compound; symmetry; theory; remark; formation energy [eV/atom]; experiment
IrPtCu9Al; #44; PW91; doubtful: it includes the strain energy of another functional's geometry; -0.04; -
Zn5S3Te2; R3m; PBEsol+D3(BJ); doubtful: it includes the strain energy of another functional's geometry; -0.54; -
SnCdO2; #99; r2SCAN meta-GGA; doubtful: it includes the strain energy of another functional's geometry; -1.11; -
Cs2HgBiCl6; #123; GGA-PBEsol; -; -1.31; -
Fe2CTe; #26; GGA-PBEsol; doubtful; 0.40; -
Li2ZnGe; #63; GGA-PBE; -; -0.27; -
ZnSnSeTe; #187; rev-vdW-DF2; -; -0.20; -
Hf3NbO8; #115; GGA-PBE; doubtful: it includes the strain energy of another functional's geometry; -3.32; -
PbSi4C3Ge2; #156; MACE-MPA-0 (machine-learned potential); -; 0.13; -
Cr3ZnN; Pm-3m; GGA-PBEsol; -; -0.25; -
PbCdTe2; #140; r2SCAN meta-GGA; -; -0.39; -
Mg4As2S; #187; revPBE+D3(BJ); -; -0.59; -
TiMoRu2; #123; DFT-LDA; doubtful: it includes the strain energy of another functional's geometry; -0.27; -
NbW2MoC4; #35; GGA-PBE; -; -0.21; -
Al2SeS; R3m; SCAN; doubtful: it includes the strain energy of another functional's geometry; -0.92; -
γ-Ag3SI; -; r2SCAN+D4; -; -0.26; -
LaScF6; #10; PET-MAD-S 1.6 (machine-learned potential); -; -4.21; -
ordered InTe0.125S0.125Se0.75; #160; PBEsol+D3(BJ); doubtful: it includes the strain energy of another functional's geometry; -0.44; -
TlBiOSe; P4/mmm; GGA-PBE; -; -0.16; -
HfSi3C4; #156; revPBE; doubtful: it includes the strain energy of another functional's geometry; -0.16; -
HfSiO4; P2; r2SCAN meta-GGA; doubtful: it includes the strain energy of another functional's geometry; -3.30; HfSiO4 (hafnon (zircon structure), I41/amd): formation enthalpy -2050.6 kJ/mol (298 K, drop solution calorimetry)
spinel CdAl2O4; Fd-3m; DFT-LDA; doubtful: it includes the strain energy of another functional's geometry; -2.95; formation enthalpy -1917 kJ/mol (298 K, Kubaschewski's thermochemical tables)
Ba2TiPbO6; #38; GGA-PBE; doubtful: it includes the strain energy of another functional's geometry; -2.36; -
PbSi11; #156; r2SCAN+SOC; -; 0.12; -